With PBE+D3(BJ), we obtain for TiSnS₂Se₂ (space group P6̄m2) (at a pressure of 6 GPa) a volume of 19.3 Å³ per atom. Calculations on cubic perovskite BaTiO₃ (-0.8% [110] uniaxial strain) with rigid-ion Morse (force field) (remark: without LO-TO splitting) yield a highest zone-center phonon of 652 cm⁻¹. In the lab, unstrained BaTiO3 (P4mm) shows a highest zone-centre phonon of 519 cm⁻¹ (polycrystal, Raman). Calculations on Na₂MnF₄ (space group I4/mmm) with GGA-PBEsol yield a largest spin moment on one atom of 4.464 μB. With rSCAN, we obtain for fluorite-type CoSi₂ (-1% biaxial strain parallel to (111)) a density of states within about 0.2 eV of the Fermi level of 0.316 states/eV per atom and a mean Fermi velocity of 8.023 10⁵ m/s. With GGA-PBE, we obtain for Li₂TeO₃ (space group Cc) ((100)-plane biaxial strain: +1%, cell clamped out of plane) (remark: doubtful) a hole mass (harmonic mean over directions) of 2.270 m_e. With MACE-MPA-0+D3(BJ) (machine-learned potential), we obtain for Ga₂AlBN₄ (space group Pmm2) a volume of 11.7 Å³ per atom. Calculations on SiGeO₄ (space group Cmmm) with GGA-PBE (remark: without LO-TO splitting) yield a highest zone-center phonon of 846 cm⁻¹. With mBJ, we obtain for LiNaO (space group P4/nmm) (-0.8% biaxial strain parallel to (001)) a computed band gap of 6.30 eV.